Q: What does r2SCAN meta-GGA give for YGa2AlN4 (Pm) (remark: doubtful: it includes the strain energy of another functional's geometry)?
A: The energy of formation is -1.08 eV per atom.

Q: What does DFT (PBE) give for In8AsPSb6 (Imm2) (+1.5% uniaxial strain along [100])?
A: The volume is 34.5 Å³ per atom.

Q: What does PBE+D3(BJ) give for Mo4S3Se5 (Pm) (+1% uniaxial strain along [100], other dimensions held)?
A: The computed smallest direct gap is 1.181 eV.

Q: What does DFT-LDA give for Mo3WS8 (Imm2) (+1% uniaxial strain along [100])?
A: The computed smallest direct gap is 1.513 eV.

Task: estimate the DFT (PBE) result for AlInN2 (R-3m).
Answer: volume 10.8 Å³ per atom

Task: estimate the DFT (PBEsol) result for anatase-type SnO2 (I41/amd) (remark: doubtful: the pseudopotential, basis or grid may have caused an error; without LO-TO splitting).
Answer: top optical phonon 706 cm⁻¹
In experiments on SnO2 (rutile, P42/mnm), the highest zone-centre phonon is 779.2 cm⁻¹ (powder, Raman).

Task: estimate the GFN1-xTB (tight binding) result for B2NAs (P-4m2).
Answer: lowest optical phonon at the zone centre (negative if imaginary) 310.5 cm⁻¹

Task: estimate the PET-OMat-S (machine-learned potential) result for WO3 (Pbca) (+2% uniaxial strain along [001]) (remark: doubtful).
Answer: energy relative to the unstrained cell 4.243 meV/atom and uniaxial stress, positive in tension 4.114 GPa

Q: What does DFT (PBE) give for Ti2Pd (I4/mmm) (on the lattice of Hf2Pd)?
A: The computed band gap is 0.00 eV.

Q: What does PET-OMat-S (machine-learned potential) give for Pb2HfZrO6 (P4/mmm) (at 16 GPa)?
A: The volume is 13.3 Å³ per atom.

Q: What does DFT (PBE) give for Mg2ZnO3 (Immm) (-1% biaxial strain in the (010) plane)?
A: The static permittivity is 14.6.

Q: What does SCAN give for a two-dimensional crystal of BiSbS3?
A: The computed band gap is 1.08 eV.